DFT results

ThOSe (thorium oxide selenide) (P4/nmm), (100) surface, 8.0 Å thick film
functional: SevenNet-l3i5 (machine-learned potential)
E_surf: 0.88 J/m2

PbMgO₂ (P4mm), atomically thin sheet, 2-layer-thick film
functional: HSE06@PBE
calculated electronic band gap: 2.60 eV

AlGaPSb (R3m)
functional: DFT (PBEsol)
lattice parameter a: 4.089 Å
lattice constant c: 20.14 Å
crystallographic density Dx: 4.261 g/cc
average nearest-neighbour interatomic distance: 2.437 Å
shortest interatomic contact: 2.362 Å

LuSi2NbO8 (I-4m2), Ga substituting for Si (site 2 of 2), 1 in 6
functional: DFT (PBEsol)
remark: doubtful
net spin magnetisation per cell: 0.326 Bohr magnetons
maximum local spin moment: 0.024 Bohr magnetons

Ga₃P₂As (P3m1)
functional: MS2
calculated largest eigenvalue gap in the neighborhood of the Fermi level: 1.624 eV
calculated E_LUMO − E_HOMO: 1.624 eV

Ti2ZnSi (Pmmm), (110) surface, 6.7 Å film
functional: PET-MAD-S 1.6 (machine-learned potential)
E_surf: 1.86 J/m2

TiYSi(100) slab (P4/nmm), 4.0 Å thick film
functional: PET-OMat-S (machine-learned potential)
E_surf: 1.39 J/m2

WMo₃S₅Se₃ (P3m1), neutral Se vacancy (site 2 of 3), 36-atom supercell
functional: PBE+D3(BJ)
calculated largest eigenvalue gap in the neighborhood of the Fermi level: 0.292 eV
calculated E_LUMO − E_HOMO: 0.292 eV

Na (elemental sodium) (Pm3̄n), (001) surface, 10.8 Å thick film
functional: DFT (PBE)
remark: doubtful
average nearest-neighbour interatomic distance: 3.416 Å
shortest interatomic contact: 3.317 Å

LiAgS(100) slab (Cmcm), 4.5 Å thick film
functional: DFT (PBE)
ionization potential: 5.41 eV

Cd₃SSeTe (Imm2)
functional: PET-OMAD-S (machine-learned potential)
mean atomic volume: 28.8 Å³ per atom

MgGeN2 (P3m1)
functional: PET-OMat-S (machine-learned potential)
lowest q = 0 optical phonon frequency ν_opt (minus sign if imaginary): 142.5 1/cm

Ca₂Ge₂Se₃Te₃(010) slab (Cm), 9.6 Å thick film
functional: PW91
ionization potential: 4.76 eV

Li₂VO₂F (lithium vanadium oxyfluoride) (C2/m), (110) surface, 7.9 Å thick film
functional: DFT (LDA)
ionization potential: 3.50 eV

VOCl (vanadium oxymonochloride) (Pmmn), atomically thin sheet, 2-layer-thick film
functional: LDA+U
calculated electronic band gap: 1.72 eV
measured: bulk VOCl (orthorhombic layered oxyhalide (FeOCl type), Pmmn): band gap = 2.0 eV (optical absorption)

SnZrBa₂O₆ (Fm3̄m), Al dopant on a Sn site, sublattice concentration 1/4
functional: r2SCAN+D3(BJ)-ATM
net spin magnetisation per cell: 1 Bohr magnetons
maximum local spin moment: 0.114 Bohr magnetons

HfTa2C3 (P-3m1)
functional: PET-MAD-S 1.6 (machine-learned potential)
Voigt–Reuss–Hill shear modulus: 147.9 GPa
VRH-averaged elastic modulus E: 369.5 GPa
elastic tensor component C11: 440.5 GPa
elastic tensor component C12: 133.3 GPa
elastic tensor component C13: 175.4 GPa
elastic tensor component C33: 362.8 GPa

K3Cl2Br (P-3m1), neutral Br vacancy, 36-atom cell
functional: DFT (PBE)
net spin magnetisation per cell: 0.996 Bohr magnetons
maximum local spin moment: 0.009 Bohr magnetons

stishovite (silicon(IV) oxide) (P4₂/mnm), neutral Si vacancy, 24-atom supercell
functional: DFT (PBEsol)
remark: doubtful: the moment doesn't fit the electron count, so bands are partly filled on this k-mesh
net spin magnetisation per cell: 3.4 Bohr magnetons
maximum local spin moment: 0.438 Bohr magnetons

SnSSe (P2₁/m), atomically thin sheet, 1L nanosheet
functional: PBE+D3(BJ)
ionization potential: 6.12 eV

RuMo(112̄0) slab (P6̄m2), 5.5 Å thick film
functional: optB88-vdW
electronic density of states near the Fermi level (within about 0.2 eV): 1.123 states/eV per atom

alpha-cristobalite-like CO2 (P41212), (100) surface, 8.2 Å film
functional: DFT (PBE)
average nearest-neighbour interatomic distance: 1.311 Å
film thickness measured between the outermost atomic centers: 9.100 Å
shortest interatomic contact: 1.186 Å

YSe (yttrium monoselenide) (I4/mmm), Cl dopant on a Se site, biaxial ε∥ = -2.4% on (001), doping level 1/16
functional: DFT (r2SCAN)
remark: doubtful: it includes the strain energy of another functional's geometry
energy of substitution: 1.33 eV

CoMnLi₂As₂(001) slab (P4̄m2), 6.2 Å thick film
functional: MACE-MPA-0 (machine-learned potential)
E_surf: 0.32 J/m2